First-principles data

Compound  Space group  Theory  Cell volume per atom [Å^3/atom]  experiment
NiCo₂Fe  I4/mmm  BLYP  11.6  -
hexagonal iron germanide  P6/mmm  r2SCAN  14.8  FeGe (P213): volume 12.89 Å³/atom (diffraction)